Simulation summary

crystal & space group & system & method & remark & result & lab value \\
\hline
GePb2C2 & R3m & - & TPSS & doubtful: it includes the strain energy of another functional's geometry & formation energy 1.05 eV per atom & - \\
CuScF$_4$ (copper scandium fluoride) & R$\bar{3}$m & - & DFT-PBE & - & theoretical density 4.165 g/cm3; mean nearest-neighbour distance 2.147 Å; a 3.730 Å; lattice constant c 18.31 Å; average distance from the Sc site to its 8 nearest neighbors 2.161 Å & - \\
wurtzite cadmium telluride & - & - & AM05 & - & B$_0$ 36 GPa & CdTe (zincblende, F-43m): bulk modulus = 42 GPa \\
rock-salt LiCl & Fm-3m & - & GW (G₀W₀@PBE) & - & calculated energy band gap 8.97 eV & band gap = 9.5 eV (NaCl structure, approximate value) \\
AlB2-type yttrium disilicide & - & - & DFT-PBE & - & D(E) averaged from about 0.2 eV below to about 0.2 eV above E$_F$ 0.599 states/eV per atom; mean Fermi velocity ⟨v$_F$⟩ 6.781 10⁵ m/s & - \\
Nb$_3$WSe$_8$ (niobium tungsten selenide) & Imm2 & - & PBE+D3(BJ) & - & formation energy -0.77 eV per atom & - \\
RbAuSe (rubidium gold selenide) & Cmcm & +3% shear strain between [001] and [010] & DFT-PBE & - & mean nearest-neighbour distance 2.803 Å; minimum first-shell coordination distance d$_{min}$ of Rb 3.510 Å; d$_{max}$ from Rb to its first coordination shell 4.338 Å & - \\
Sn$_2$Si$_2$SO$_7$ & Cm & - & DFT (r2SCAN) & doubtful & a 9.095 Å; unit-cell parameter b 6.644 Å & - \\
CoCl2 & - & sheet & DFT-PBEsol & - & formation energy -0.58 eV per atom & - \\
CoFe intermetallic & Cmmm & -0.5% uniaxial strain along [001] & DFT-PBE & - & net magnetic moment μ 2.13 μ_B/atom & unstrained CoFe (Pm-3m): saturation moment per atom = 2.5 μB (0 K) \\
NbNiSi (niobium nickel silicide) & P4/nmm & - & DFT (r2SCAN) & doubtful: it includes the strain energy of another functional's geometry & configurational energy (F$\bar{4}$3m ordering taken as zero) 338.3 meV/atom & - \\
pyrite iridium oxide & - & - & DFT (r2SCAN) & - & Poisson's ratio from the Hill-averaged bulk and shear moduli 0.293; longitudinal wave velocity of the polycrystalline aggregate 6.468 km s⁻¹; transverse sound velocity v$_t$ of the polycrystalline aggregate 3.500 km s⁻¹; Debye temperature derived from elastic moduli 545.5 K & - \\
TaNbO$_5$ (tantalum niobium oxide) & Pmm2 & - & rSCAN & - & orientationally averaged effective hole mass (harmonic average) 1.996 m0 & - \\
InAg3Li4S4 & P-43m & - & DFT-PBE & doubtful & one-third of the trace of the high-frequency dielectric tensor 7.520; n$_{avg}$ (long-wavelength limit, mean over directions) 2.742 & - \\
MnRu$_2$Al intermetallic & I4/mmm & -3% biaxial strain in the (001) plane & r²SCAN+rVV10 & - & D(E) averaged from about 0.4 eV below to about 0.4 eV above E$_F$ 0.460 states/eV per atom; maximum atom-resolved spin moment 2.771 μ_B & - \\
layered perovskite Ti$_3$La$_2$Na$_2$O$_{10}$ & - & at 2 GPa & DFT-PBEsol & - & a 3.815 Å; lattice constant c 28.27 Å; theoretical density 5.064 g/cm3; mean nearest-neighbour distance 1.991 Å; minimum first-shell coordination distance d$_{min}$ of O 1.737 Å; d$_{max}$ from O to its first coordination shell 1.952 Å & Ti3La2Na2O10 (I4/mmm) at ambient pressure: a = 3.835, c = 28.574 Å (diffraction) \\
Ta$_2$VSi$_6$ (tantalum vanadium silicide) & C222 & - & SCAN & - & D(E) averaged from about 0.2 eV below to about 0.2 eV above E$_F$ 0.377 states/eV per atom & - \\
Al$_4$B$_3$P$_7$ & Cm & - & PET-OMat-S+D3(BJ) (machine-learned potential) & - & formation energy -0.35 eV per atom & - \\
Li$_2$TaNbO$_6$ (lithium tantalum niobium oxide) & Fm$\bar{3}$m & at 2.5 GPa & DFT (LDA) & - & calculated direct gap E$_g$,dir 1.960 eV & - \\
ZnAl2O4 spinel & Fd-3m & - & r²SCAN+D3(BJ) & - & average electron effective mass 0.37 m0 & - \\
Ta$_3$Nb$_4$TiC$_4$ (tantalum niobium titanium carbide) & P3m1 & - & MACE-MPA-0 (machine-learned potential) & - & Voigt–Reuss–Hill shear modulus 92.41 GPa; Young's modulus (Voigt–Reuss–Hill average) 245.8 GPa; single-crystal elastic constant C11 423.7 GPa; single-crystal elastic constant C12 160.7 GPa; single-crystal elastic constant C13 146.4 GPa; single-crystal elastic constant C33 415.2 GPa & - \\
mu-Nb6Fe7 & R-3m & +2% biaxial strain in the (0001) plane & SevenNet-l3i5 (machine-learned potential) & - & E(ε) − E(0) 8.986 meV/atom; half-trace of the in-plane stress tensor (compression negative) 4.923 GPa & - \\
KSn$_2$Cl$_5$ (potassium tin chloride) & I4/mcm & at 2 GPa & DFT-PBE & - & a 7.867 Å; lattice constant c 13.55 Å; theoretical density 3.594 g/cm3; mean nearest-neighbour distance 2.771 Å; minimum first-shell coordination distance d$_{min}$ of K 3.311 Å; d$_{max}$ from K to its first coordination shell 3.387 Å & - \\
ReNBr & P$\bar{6}$m2 & - & rVV10 & - & D(E) averaged from about 0.2 eV below to about 0.2 eV above E$_F$ 0.643 states/eV per atom & - \\